{"formula": "Se", "sg": "Pm-3m", "case": "at 1 GPa", "xc": "DFT-PBE", "density of states within about 0.2 eV of the Fermi level [states/eV per atom]": 0.503, "mean Fermi velocity [10⁵ m/s]": 15.79, "enthalpy relative to the C2/m structure [meV/atom]": 7.85}
{"formula": "Ga4TeSeS2", "case": "2D form", "xc": "DFT (LDA)", "electron effective mass [electron masses]": 0.19}
{"formula": "Bi2Sb2SeTe5", "case": "sheet, +1.5% uniaxial strain along a shortest lattice vector", "xc": "DFT-PBEsol", "ionization energy [eV]": 5.2}
{"formula": "HgZnSn2O6", "sg": "R3", "case": "+2.4% biaxial strain in the (0001) plane, other dimensions held", "xc": "DFT-PBE", "calculated band gap [eV]": 0.3}
{"formula": "TaWAs2", "sg": "Pmm2", "case": "-1.5% uniaxial strain along [001]", "xc": "DFT-PBEsol", "density of states within about 0.2 eV of the Fermi level [states/eV per atom]": 0.398, "mean Fermi velocity [10⁵ m/s]": 4.592, "energy relative to the unstrained cell [meV/atom]": 2.421, "uniaxial stress, positive in tension [GPa]": -3.220}
{"formula": "LaBiSc2O6", "sg": "P4/mmm", "case": "on the lattice of LaYSc2O6", "xc": "DFT (r2SCAN)", "mean distance to the nearest neighbour [Å]": 2.175, "mean distance from the Bi site to its 12 nearest neighbours [Å]": 2.864}
{"formula": "SiC", "sg": "P3m1", "case": "-1.5% biaxial strain in the (10-10) plane", "xc": "hybrid DFT (HSE06)", "calculated smallest direct gap [eV]": 3.857, "expt.": "unstrained SiC (3C, F-43m): smallest direct gap = 6.0 eV (298 K)"}
{"formula": "ordered Hf0.8Zr0.2O2", "sg": "C2/m", "xc": "DFT-PBEsol", "remark": "doubtful", "hole mass (harmonic mean over directions) [m_e]": 0.707}
{"formula": "In2Al3P4As", "sg": "R3m", "xc": "MACE-MPA-0 (machine-learned potential)", "formation energy [eV per atom]": -0.4}
{"formula": "Na2Li2OI2", "sg": "I4/mmm", "xc": "SevenNet-0 (machine-learned potential)", "remark": "without LO-TO splitting", "highest zone-center phonon [cm⁻¹]": 552}
{"formula": "silica", "sg": "P6222", "case": "+3% biaxial strain in the (10-10) plane, other dimensions held", "xc": "non-SCC DFTB (tight binding)", "remark": "without LO-TO splitting", "highest zone-center phonon [cm⁻¹]": 1147, "expt.": "unstrained SiO2 (P42/mnm): highest zone-centre phonon = 966.2 cm⁻¹ (Raman)"}
{"formula": "Ge2Si", "sg": "P3m1", "case": "+3% biaxial strain in the (0001) plane", "xc": "rev-vdW-DF2", "volume [Å³ per atom]": 24}